Computed values

At the DFT-PBEsol level, perovskite RbMnF3 (space group Pm-3m) shows a θD^el of 356.4 K. As measured, RbMnF3 (Pm-3m) has a Debye temperature of 386 K (single crystal, from elastic constants, from single-crystal elastic constants). At the DFT-PBE level, niobium mononitride (space group Fm-3m, cubic) shows a θD^el of 587.3 K. Measurements on NbN (Fm-3m) find a Debye temperature of 363 K (calorimetric, heat capacity). At the DFT-PBE level, chalcopyrite ZGP (space group I-42d, tetragonal) shows a θD^el of 418.8 K. When it is measured, the Debye temperature is 428 K (tetragonal, single crystal). According to DFT-PBEsol, Mg1 S2 Se1 Zn2 (space group P3m1, trigonal) has a θD^el of 303.3 K.